Bi substituting for Cd (next to 3 S and 1 Se) in MgCd3S3Se (P1) (1 in 12) was studied in AM05 (remark: doubtful: the moment doesn't fit the electron count, so bands are partly filled on this k-mesh), where its net μ_spin per cell equals 0.834 μB and its maximum atom-resolved spin moment equals 0.173 μB.
NbAu4 (I4/m) was studied in DFT-r2SCAN, where its volume equals 17.4 Å³ per atom.
A neutral Ir vacancy (5-fold site) in Zr2Ir3PtSi4 (P-4m2) (40-atom cell, from the pure elements) was studied in PET-OMat-S (machine-learned potential), where its formation enthalpy equals 2.52 eV.
Within DFT (LDA), trigonal Ca₂PbI₆ (No. 162) is found to have a volume of 37.5 Å³ per atom.
The (001) surface of orthorhombic Ti₂As (No. 62) (8.1-Å-thick slab) was studied in r2SCAN+SOC (remark: doubtful: it includes the strain energy of another functional's geometry), where its γ_surf equals 1.85 J m⁻².
The (110) surface of MgY2Se3 (I4/mmm) (11.2 Å film) was studied in DFT-HSE06, where its work function equals 2.74 eV.
A Pb-for-Sb substitution in a sheet of Sb₂Te₃ (Pb doping level: 12.5%) was studied in DFT-HSE06 (remark: doubtful), where its work function equals 5.24 eV.
The (112̄0) surface of trigonal YAgSe₂ (No. 164) (8.0-Å-thick slab) was studied in mBEEF, where its CBM depth below vacuum equals 3.71 eV.
Within DFT-r2SCAN, a neutral Se vacancy (next to 1 Mn and 2 Pt) in a sheet of MnPt₂Se₆ (cell size N_atoms = 27) is found to have a CBM depth below vacuum of 5.37 eV.
Within DFT-HSE06, the (001) surface of orthorhombic TlO₄Br (No. 62) (11.4-Å-thick slab) is found to have a calculated Eg of 4.76 eV.
Cu substituting for Zn in Sr4Zn (I4/mmm) (1 in 5) was studied in AM05, where its average DOS within approximately ±0.4 eV of the Fermi level equals 0.908 states/eV per atom.
Mn substituting for Fe in YFeIrSi2 (I-4m2) (1 in 5) was studied in DFT-r2SCAN, where its cell parameter a equals 4.008 Å, its lattice parameter c equals 9.826 Å, its mean dopant–neighbour distance over the 4 closest atoms equals 2.472 Å and its lattice volume change on a per-atom basis equals 0.848 %.
Within DFT (LDA), Ba2NiOsO6 (Fm-3m) is found to have an average DOS within approximately ±0.4 eV of the Fermi level of 0.666 states/eV per atom, a spin polarisation of the electronic states near the Fermi level of 7.15 % and a maximum atom-resolved spin moment of 1.465 μB. In experiments on it, the ordered moment is 2.13 μB (for Ni, 5 K, neutron powder diffraction in 45 kOe).
Within DFT-r2SCAN, a neutral La interstitial in tetragonal La₃ScPd₁₂ (No. 123) (cell size N_atoms = 32) is found to have an average DOS within approximately ±0.4 eV of the Fermi level of 0.274 states/eV per atom.
A neutral Rb vacancy in RbHS (R3m) (36-atom cell) was studied in DFT-PBEsol, where its average outward relaxation of the first-neighbor shell around the defect equals -0.585 Å and its max. displacement of host atoms equals 0.677 Å.
Within DFT-r2SCAN, the (112̄0) surface of hexagonal Ru₅Ni₃ (No. 187) (6.6-Å-thick slab) is found to have a work function of 4.50 eV.